Simulation summary

* monoclinic KSbP2S7 [C2, monoclinic], neutral Sb-on-S antisite (Sb_S) (site 1 of 4), 33-atom cell: GGA-PBE average outward breathing displacement of the defect's nearest neighbours 0.015 angstrom, maximum change in position of a host atom 0.446 angstrom
* monoclinic ordered Ge0.25Si0.75 [P2/m, monoclinic], Al substitutional on Si (Al_Si) (next to 1 Ge and 3 Si), 1 in 24: GGA-PBEsol substitutional energy 0.77 eV
* TaNbP4 [Cm], (010) surface, 9.7 Å film: PW91 work function 4.26 eV
* TiSi2O6 [C222], N substituting for O (next to 2 Si), 16.7% N: GGA-PBEsol computed largest eigenvalue gap in the neighborhood of the Fermi level 2.720 eV, computed energy of the lowest unoccupied state relative to the highest occupied state 0.000 eV
* WTe2, Nb substitutional on W (Nb_W) in a sheet, 1 in 12: GGA-PBEsol unit cell dimension a 3.497 angstrom, thickness t measured between outermost atomic centres 3.668 angstrom, doped-site bond distance d_avg, averaged over the 6 nearest neighbours 2.751 angstrom, relative change in area per atom 0.490 %
* ThAs [Pm-3m]: r²SCAN N(E) within ~0.4 eV of E_F 0.698 states/eV per atom, modulus of rigidity (Hill average) 36.01 GPa, isotropic Young's modulus in the Voigt–Reuss–Hill (VRH) scheme 96.58 GPa, elastic stiffness constant C11 165.9 GPa, elastic stiffness constant C12 69.16 GPa, elastic stiffness constant C44 29.51 GPa
* monoclinic ReW3S6Se2 [Cm, monoclinic], atomically thin sheet, 2 layers: PBE+D3(BJ) N(E) within ~0.2 eV of E_F 0.353 states/eV per atom
* Al, (111) thin film, about 12 Å thick, with Sb for the outermost Al: LDA (remark: doubtful) N(E) within ~0.2 eV of E_F 0.401 states/eV per atom
* monoclinic MnVSi4(100) surface [C2/m, monoclinic], 15.1 Å film: GGA-PBEsol (remark: doubtful) surface energy per unit area 2.35 J/m^2
* monoclinic Ni5Pd2(100) surface [C2/m, monoclinic], 12.5 Å film: revPBE N(E) within ~0.2 eV of E_F 1.594 states/eV per atom, near-E_F spin polarization -78.57 %, largest atomic spin magnetic moment 0.809 Bohr magnetons
* monoclinic ordered W0.5Mo0.5Se2 [Pm, monoclinic], atomically thin sheet, 4 layers: HSE06@PBE computed minimum direct band gap 1.658 eV [observed: bulk W0.5Mo0.5Se2 (alloy, P63/mmc): smallest direct gap = 1.6 eV (80 K, reflectance)]
* GeCrTe3, neutral Te-on-Cr antisite (Te_Cr) in a sheet, 30-atom cell, from the pure elements: GGA-PBE (remark: doubtful: it includes the strain energy of another functional's geometry) formation energy 1.42 eV
* rhombohedral InCuPI [R3m, rhombohedral]: GLLB-SC computed minimum direct band gap 1.657 eV
* ZnWO4 [P2/c], (001) surface, 7.5 Å film: PW91 electron affinity 4.68 eV
* rhombohedral NbLiO3(11-20) surface [R3c, rhombohedral], 10.1 Å film: optB86b-vdW electron affinity 4.00 eV [observed: NbLiO3 (R3c): electron affinity = 1.5 eV]
* orthorhombic Mo2W(001) surface [Fmmm, orthorhombic], 20.2 Å film: rev-vdW-DF2 surface energy per unit area 3.13 J/m^2